First-principles data

| crystal | symmetry | system | method | remark | result | measured |
|---|---|---|---|---|---|---|
| Co1 Cu1 In1 Sb1 | P2/m | uniaxial strain ∥ [010]: +1.6%, transverse dimensions constant | r2SCAN | - | average distance from each atom to its closest neighbor 2.560 angstrom; minimum distance from Cu to its nearest neighbors 2.517 angstrom; largest Cu–ligand distance in the first coordination shell 2.726 angstrom | - |
| Ag1 Cl6 Co1 Cs2 | P-3m1 | - | r2SCAN | without LO-TO splitting | highest phonon wavenumber at q = 0 (without LO–TO splitting) 307 cm-1 | - |
| Co3Sn2S2 | R-3m | - | PBEsol | doubtful: the smearing may have much effect on the result | net magnetic moment μ 0.1 μ_B/atom | saturation moment per atom = 0.1329 μB (shandite, magnetometry) |
| Li4Ba2SrCaP4 | C2/m | - | PET-OMat-S (machine-learned potential) | - | V/N 23 Å^3/atom | - |
| Cu1 Hg7 | Fmmm | - | PET-OMat-S (machine-learned potential) | - | ΔHf 0.1 eV/atom | - |
| Al1 Nd1 Si2 | P-3m1 | biaxial ε∥ = +1.6%, (0001) plane | GAM | - | density of states within about 0.2 eV of the Fermi energy 2.264 states/eV per atom; spin polarization P close to the Fermi level 87.98 %; maximum site-projected spin moment 3.507 μ_B; strain energy Es 5.180 meV per atom; mean in-plane stress σ∥ (positive = tensile) 2.704 GPa | - |
| hexagonal SrNiO3 | - | under 9 GPa | HSE06 | - | volume change -7.123 % | - |
| Ti3Te4 | P63/m | - | r2SCAN | - | V/N 27 Å^3/atom | - |